Compound & Symmetry & Functional & Remark & Result & experiment \\
\hline
NiHg3In & R-3m, #166 & PBEsol, at 300 K with vibrations & - & atomic volume at 300 K with phonon contributions (PBEsol) 22.02 Å³/atom & - \\
LuCI & C2/m & r2SCAN+rVV10, from the optical spectrum & - & intraband plasma energy ħω_p 3.16 eV & - \\
rhombohedral double perovskite Ba2BiTaO6 & - & a fit to the RPA's screening (on r2SCAN's bands) & - & inverse screening length 1.35 Å⁻¹ & - \\
NaAlSn2P4 & I-4 & DFT (r2SCAN) & - & volume per atom 24.8 Å³/atom & - \\
Li2NiMnO4 & C2/m, #12 & r2SCAN+U & - & E_form -1.93 eV atom⁻¹ & - \\
beta-calcium tetraborate & - & DFT (r2SCAN) & - & E_form -2.80 eV atom⁻¹ & CaB4O7 (P21/c): formation enthalpy -3360.3 kJ/mol (single crystal, 298 K) \\
Nb4SiTe4 & Pbam & DFT (r2SCAN) & - & total magnetic moment per atom 0.00 Bohr magnetons per atom & - \\
KSrSb & P4/nmm, #129 & DFT (r2SCAN) & - & volume per atom 37.5 Å³/atom & - \\
ZnAlSbSe & Pmn2_1, #31 & DD-RSH-CAM with spin-orbit coupling & - & calculated E_g 1.77 eV & - \\
RbLuO2 & R-3m & the Bethe-Salpeter equation (on r2SCAN's bands) & - & S_1 exciton binding energy (BSE) 0.668 eV; energy of the first bright exciton relative to the lowest singlet exciton 0.000 meV; splitting between the lowest singlet and the first non-dark singlet 0.000 meV & - \\
YMgPb & P4/nmm & DFT (r2SCAN) & - & E_form -0.48 eV atom⁻¹ & - \\
AgZnScS3 & R3m, #160 & DFT (PBEsol) & - & volume per atom 20.5 Å³/atom & - \\
Li8BaCd & R-3m, #166 & DFT (r2SCAN) & - & volume per atom 25.3 Å³/atom & - \\
TbScS3 & Pnma, #62 & a symmetry test for piezoelectricity & - & highest thin-film figure of merit for energy harvesting (e31,f²/ε) 0.0 GPa; piezoelectric d coefficient for hydrostatic loading 0.0 pC/N; maximum shear piezoelectric coefficient 0.0 pC/N; max. thickness-shear k² 0.0 % & - \\
Nb5Sb4 & I4/m & r2SCAN, from the Fermi surface & - & ⟨ω_p⟩ 2.69 eV & - \\
U3Ir & C2, #5 & DFT (r2SCAN) & the magnetic order is undecided & maximum atomic magnetic moment μ_max 1.74 μ_B; magnetic polarization J 0.00 T; magnitude of the spin polarization at the Fermi level 0.0 %; energy by which FM order is favored over the best competing order 0.0 meV per magnetic atom & - \\
GeClF & P2_1/c, #14 & r2SCAN+D4 & - & calculated E_g 4.02 eV & - \\
Nb4WTe4 & I4/m, #87 & DFT (r2SCAN) & - & E_form -0.40 eV atom⁻¹ & - \\
AcRhIn5 & P4/mmm, #123 & DFT (r2SCAN) & - & ρ_calc 8.44 g/cm³; formation energy ΔE_cp relative to the most competing phases 6 meV/atom; cohesive energy (E_coh) 3.51 eV atom⁻¹; density of states at the Fermi level 0.34 per eV per atom & - \\
MgZr & Pm-3m, #221 & PET-OMAD, Reuss's bound at 300 K, on a structure that the potential relaxed and DFT didn't & - & Reuss-averaged bulk modulus B_R at 300 K (ML potential) 65.7 GPa & - \\
KAu(SO4)2 & C2/c, #15 & r2SCAN+rVV10 & - & maximum n⁷p²/(ρv) for Brillouin scattering 375.7 10⁻⁹ m² s/kg; pressure coefficient of the mean refractive index 17.99 10⁻³ per GPa; highest photoelastic stress coefficient 19.39 per TPa; largest longitudinal-mode acousto-optic figure of merit 21.3 10⁻¹⁵ s³/kg & - \\
MgCuAs & P4/nmm & r2SCAN with spin-orbit coupling & - & signed inversion gap at the r2SCAN level (positive if normal, negative if inverted) 0.06 eV & - \\
Ca3Ti2O7 & Cmc21 & hybrid DFT (HSE06) & - & calculated E_g^dir 4.11 eV & band gap 3.94 eV (single crystal, 300 K, optical absorption) \\
ZrPtSn & Pnma, #62 & DFT (r2SCAN) & - & volume per atom 19.8 Å³/atom & - \\
Tl2FeIF4 & P21/c & DFT (r2SCAN) & or more & effective mass of electrons 50.00 m0 & - \\
NiRuP4 & P2_1, #4 & DFT (r2SCAN) & - & volume per atom 14.4 Å³/atom & - \\
TlI5 & P-1 & r2SCAN+rVV10 & - & min ω_opt(Γ) -34 cm⁻¹; maximum phonon frequency ω_max at Γ (with NAC) 171 cm⁻¹ & - \\
MgMn2Sb2 & P-3m1, #164 & DFT (r2SCAN) & - & ρ_calc 5.20 g/cm³; cohesive energy (E_coh) 2.92 eV atom⁻¹ & - \\
MgIn2Se4 & I-4 & DFT (r2SCAN) & - & ρ_calc 4.68 g/cm³; formation energy ΔE_cp relative to the most competing phases 6 meV/atom; cohesive energy (E_coh) 3.30 eV atom⁻¹ & - \\
Hg2MoTe2O8 & C2/c, #15 & HSE06, of the electrons alone, at long wavelengths & - & birefringence magnitude 0.244; index of refraction (n) 1.740 & - \\
LiLaF4 & I41/a & DFT (r2SCAN) & - & optical dielectric constant calculated with r2SCAN 2.32 & - \\
UFeB2 & Pnma, #62 & DFT (r2SCAN) & - & E_form -0.30 eV atom⁻¹ & - \\